{"compound": "Al5C3N", "space_group": "P6_3mc", "experimental value": "volume = 11.22 Å³/atom (diffraction)", "method": "r²SCAN", "cell volume per atom [A^3/atom]": 11.3}
{"compound": "AsGa4P2Sb", "space_group": "I-4", "method": "LAK", "computed smallest valence-to-conduction band gap at the same k-point [eV]": 1.508}
{"compound": "ZrTiO4", "space_group": "C2", "system": "+3% biaxial strain in the (001) plane", "experimental value": "unstrained ZrTiO4 (alloy, Pbcn): band gap = 3.65 eV (diffuse reflectance at room temperature)", "method": "GW (G0W0 from PBE)", "computed band gap Eg [eV]": 4.57}
{"compound": "As3B3GaP", "space_group": "Cm", "method": "r2SCANh", "computed smallest valence-to-conduction band gap at the same k-point [eV]": 1.274}
{"compound": "Al3Pt2Ru", "space_group": "P4/mmm", "method": "HSE06", "cell volume per atom [A^3/atom]": 13.8}
{"compound": "Al3In3NP5", "space_group": "P3m1", "method": "PBEsol", "remark": "without LO-TO splitting", "maximum zone-center phonon frequency (no LO-TO splitting) [1/cm]": 689}
{"compound": "BiC2O3", "space_group": "C2/m", "system": "-0.8% biaxial strain in the (100) plane", "method": "r2SCAN+D3(BJ)", "remark": "without LO-TO splitting", "maximum zone-center phonon frequency (no LO-TO splitting) [1/cm]": 1820}
{"compound": "O2Zr", "space_group": "Pnma", "experimental value": "O2Zr (α, P21/c): density = 5.68 g/cm³", "method": "r²SCAN", "unit-cell parameter a [angstrom]": 10.59, "b [angstrom]": 3.490, "cell length c [angstrom]": 3.837, "calculated density [g/cm3]": 5.769, "average nearest-neighbor distance [angstrom]": 2.070}
{"compound": "Zr3VC2N2", "space_group": "P-6m2", "method": "HSE06", "remark": "doubtful: it includes the strain energy of another functional's geometry", "enthalpy of formation [eV atom⁻¹]": -1.19}
{"compound": "L12 Mn3Pt", "space_group": "Pm-3m", "experimental value": "ordered moment = 3 μB (Cu3Au type, for Mn, 77 K, atomically ordered)", "method": "LDA", "mean density of states in a window of roughly ±0.2 eV centred on EF [states/eV per atom]": 1.813, "mean carrier speed at the Fermi energy [10⁵ m/s]": 2.068, "spin polarisation in the vicinity of the Fermi level [%]": 2.34, "maximum atom-resolved spin moment [μ_B]": 3.181}
{"compound": "Ag2Cl6GeSn", "space_group": "R3", "method": "B3PW91", "computed band gap Eg [eV]": 4.77}
{"compound": "kesterite Ag2ZnGeS4", "space_group": "I-4", "method": "PBEsol", "lowest optical phonon frequency at Γ (imaginary shown as negative) [1/cm]": 31.67}